Calculated properties

crystal  symmetry  case  method  remark  bulk modulus B<sub>0</sub> [GPa]  measured
ZrPtGe  F-43m  -  PBE  -  145  -
Al<sub>3</sub>P<sub>2</sub>As  Imm2  -  MACE-MPA-0 (machine-learned potential)  -  94  -
In2AsSb  P-4m2  on the lattice of In2PSb  PBEsol  -  62  -
Li<sub>2</sub>LaCd  Fm-3m  -  PBE  -  32  -
wurtzite aluminum nitride  P6<sub>3</sub>mc  -  PBEsol  -  201  bulk modulus 194 GPa (4-coordinated)
anti-NiAs-type niobium mononitride  -  started as P63/mmc  PET-OMat-S (machine-learned potential)  -  324  NbN (hexagonal epsilon-NbN, P63/mmc): bulk modulus 373.3 GPa (ceramic, 300 K, ultrasonic interferometry)
Ni4AgCuSn2  P4/mmm  -  SevenNet-l3i5 (machine-learned potential)  doubtful: it relaxed to a cell whose proportions differ from the given one's by over 8%  139  -
InGa<sub>2</sub>As<sub>3</sub>  P6<sub>3</sub>mc  -  PBEsol  -  63  -
Lu<sub>2</sub>SbBi  R-3m  -  MACE-MPA-0 (machine-learned potential)  -  58  -
C  Fd-3m  -  LDA  -  449  bulk modulus 443 GPa (diamond, polycrystal, CVD diamond)
Nb4CN3  Pmn21  -  PET-MAD-S 1.6 (machine-learned potential)  -  267  -
HfTiVN<sub>3</sub>  I4mm  -  PET-OMat-S (machine-learned potential)  -  248  -
GeSi2C3  I-4m2  -  PET-OMat-S (machine-learned potential)  -  192  -
ZrSSe  P3m1  -  PBE+D3(BJ)  -  39  -
NiAgCu<sub>2</sub>  P2/m  -  PET-OMat-S (machine-learned potential)  -  142  -
MgCdCu<sub>2</sub>O<sub>4</sub>  R3m  -  PET-OMat-S (machine-learned potential)  -  112  -
Ti<sub>3</sub>VSi<sub>4</sub>  Pmmm  -  MACE-MPA-0 (machine-learned potential)  -  138  -
Cu4GaAl7  R3m  -  MACE-MPA-0 (machine-learned potential)  -  96  -
Sr<sub>4</sub>AlNbO<sub>8</sub>  C2/m  -  PET-MAD-S 1.6 (machine-learned potential)  -  129  -
Co<sub>2</sub>Ag<sub>3</sub>  R-3m  -  EAM (force field)  -  143  -
Al<sub>2</sub>CS  P3m1  -  LDA  -  101  -
WZ aluminum arsenide  -  on the lattice of GaAs  PBE+D4  -  74  unstrained AlAs (zincblende, F-43m): bulk modulus 77 GPa
NbPt<sub>3</sub>  Pm-3m  -  PBEsol  -  281  -
α-MgCl2  R-3m  -  PET-OMat-S+D3(BJ) (machine-learned potential)  -  26  -